GdMgPt (P-62m): calculated and measured properties

Net moment
- calculated, r²SCAN: 2.523 μB/atom
- calculated, GGA-PBE: 0 μB/atom
- expt.: 2.407 μB (saturation moment per atom, saturation magnetization)

Volume
- calculated, r²SCAN: 21.59 Å³/atom
- calculated, GGA-PBE: 21.95 Å³/atom
- expt.: 21.44 Å³/atom (diffraction)